ordered Li2Sr0.5Ca2.5 (space group R-3m) | PBE+D3 | formation energy: 0.0 eV/atom
CsPbBr3 (space group Pmmn) | HSEsol | formation energy: -1.4 eV/atom
Ni5CuGa2Al2 (space group R-3m), no spin | DFT-r2SCAN | formation energy: -0.4 eV/atom
Zr2SbN2 (space group I4/mmm) | r²SCAN+rVV10 | formation energy: -1.4 eV/atom
MnCl2·H2O (space group Pnma) | r²SCAN+rVV10 | formation energy: -1.4 eV/atom [lab value: formation enthalpy -789.6 kJ/mol for MnH2Cl2O (298 K, quoted from the National Bureau of Standards tables)]
anti-PbO-type CoSe | DFT-r2SCAN | formation energy: -0.2 eV/atom [lab value: CoSe (P63/mmc): formation enthalpy -0.317 eV/atom (298 K)]
ordered Rb0.5Li2.5As (space group R-3m) | DFT-r2SCAN | formation energy: -0.7 eV/atom
IrTcI4Cl2 (space group C2/m) | r²SCAN+rVV10 | formation energy: -0.4 eV/atom
HgI2 (space group Pmn21) | r²SCAN+D4 | formation energy: -0.3 eV/atom [lab value: HgI2 (α (red, tetragonal), P42/nmc): formation enthalpy -105.4 kJ/mol (298.15 K)]
Mn2CrO6 (space group C2/m) | r²SCAN+rVV10 | formation energy: -2.1 eV/atom
TaWCN (space group Pmm2) | DFT-r2SCAN | formation energy: -0.7 eV/atom
SrAs (space group P-62m) | HSEsol | formation energy: -1.2 eV/atom
ZnWO4 (space group C2/m) | DFT-r2SCAN | formation energy: -2.1 eV/atom [lab value: ZnWO4 (P2/c): formation enthalpy -293 kcal/mol (298 K)]
PbGeF8 (space group C2/m) | DFT-r2SCAN | formation energy: -2.3 eV/atom
Ni5Ga3 (space group Pmm2) | DFT-r2SCAN | formation energy: -0.3 eV/atom
Co3Fe2TiO8 (space group R-3m) | r²SCAN+U | formation energy: -1.9 eV/atom
Cs2SeO4 (space group Pnma) | DFT-r2SCAN | formation energy: -1.6 eV/atom [lab value: formation enthalpy -1138.7 kJ/mol (single crystal, 298.15 K, solution calorimetry)]
TlInP2Se6 (space group P-1) | DFT-r2SCAN | formation energy: -0.4 eV/atom
Pb2CdF6 (space group P-3m1) | PBE0 | formation energy: -2.4 eV/atom
Ta3Ge (space group I-4) | DFT-r2SCAN | formation energy: -0.3 eV/atom
ThTcB4 (space group Cmmm) | DFT-r2SCAN | formation energy: -0.6 eV/atom
ZrRhGa (space group P-62m) | DFT-PBE | formation energy: -0.8 eV/atom
Cs2Co2O5 (space group Cm) | r²SCAN+U | formation energy: -1.2 eV/atom
KCd (space group P63/mmc) | DFT-r2SCAN | formation energy: 0.0 eV/atom